First-principles data

* B2 GdAl (Pm-3m): HSE06 hybrid DFT calculated band gap 0.00 eV
* orthorhombic manganese boride (MnB4) (Pnnm, orthorhombic), (010) surface plane, film 13.3 angstroms in thickness: HSE06 hybrid DFT calculated band gap 0.00 eV
* tetragonal Pd5Ni intermetallic (P4/mmm, tetragonal), (110) surface plane, film 7.7 angstroms in thickness: HSE06 hybrid DFT calculated band gap 0.00 eV
* tetragonal yttrium iron silicide (YFe4Si2) (P42/mnm, tetragonal), (100) surface plane, film 10.5 angstroms in thickness: HSE06 hybrid DFT calculated band gap 0.00 eV
* Cs2NH5 (Cm), (010) surface, 8.8 Å film: HSE06 hybrid DFT calculated band gap 3.23 eV
* tetragonal actinium zinc vanadium nitride (AcZn2VN4) (I-42m, tetragonal), (100) surface plane, film 13.4 angstroms in thickness: HSE06 hybrid DFT calculated band gap 1.65 eV
* Au5Cu4Ga2 (C2/m), (100) surface, 4.3 Å film: r2SCAN meta-GGA calculated band gap 0.00 eV
* Sc4NS (C2/m), (010) surface, 10.0 Å film: r2SCAN meta-GGA calculated band gap 0.00 eV
* HfZrS2Te2 (P2/m): MS2 calculated band gap 0.00 eV
* tetragonal barium magnesium platinum germanide (BaMgPtGe2) (I-4m2, tetragonal), (100) surface plane, film 4.4 angstroms in thickness: HSE03 calculated band gap 0.00 eV
* orthorhombic rubidium rhodium cobalt sulfide (Rb2RhCo2S4) (Fmmm, orthorhombic), (110) surface plane, film 7.4 angstroms in thickness: r2SCAN meta-GGA calculated band gap 0.00 eV
* orthorhombic barium copper silicide (BaCu2Si) (Pmmn, orthorhombic), (100) surface plane, film 6.2 angstroms in thickness: HSE06 hybrid DFT calculated band gap 0.00 eV
* LaLuO3 (R-3), (0001) surface, 10.2 Å film: r2SCAN+D3(BJ) calculated band gap 2.24 eV [expt.: LaLuO3 (Pnma): optical gap = 5.6 eV (at an unstated temperature, on a single crystal)]
* BaCaAsF (P4/nmm): HSE06 hybrid DFT calculated band gap 2.17 eV
* tetragonal Pb4GeTe5(110) (I4, tetragonal), film 21.3 angstroms in thickness: DFT (PBEsol) calculated band gap 0.82 eV
* monoclinic Y6PSe3S2 (C2/m, monoclinic): HSE06 hybrid DFT calculated band gap 0.00 eV
* Sc4HfN5 (Immm), (010) surface, 8.9 Å film: DFT (PBEsol) calculated band gap 0.00 eV
* NaSrBi intermetallic, film with its surfaces parallel to the (10-10) planes, film thickness ~7 Å, plane indexed on the ordered lattice, Ca replacing the outermost Sr atoms: HSE06 hybrid DFT calculated band gap 0.60 eV
* zirconium oxide (ZrO2), film with its surfaces parallel to the (001) planes, roughly 8 angstroms thick: SCAN calculated band gap 4.28 eV
* orthorhombic barium calcium zinc arsenide (BaCaZnAs2) (Cmc21, orthorhombic), (110) surface plane, film 8.4 angstroms in thickness: DFT (PBEsol) calculated band gap 1.18 eV
* monoclinic CeSnBi2 intermetallic (C2/m, monoclinic): PBEsol+SOC calculated band gap 0.00 eV
* tetragonal SrSiAs2(110) (I-42d, tetragonal), film 7.5 angstroms in thickness: HSE06 hybrid DFT calculated band gap 1.91 eV
* Mn3Al2B2 (Cmmm), (100) surface, 4.3 Å film: HSE06 hybrid DFT calculated band gap 0.00 eV
* rhombohedral ordered Ba0.5Sr0.5Te (R-3m, rhombohedral): HSE06 hybrid DFT calculated band gap 2.37 eV